Task: estimate the MEAM (force field) result for bcc Fe.
Answer: bulk modulus 173 GPa
In the lab, Fe (Im-3m) shows a bulk modulus of 168 GPa.

Q: What does LDA give for CdSnF6 in No. 148 ((0001) biaxial strain, ε = +1.5%) (remark: doubtful: it relaxed to a cell whose proportions differ from the given one's by over 8%)?
A: The calculated smallest direct gap is 3.643 eV.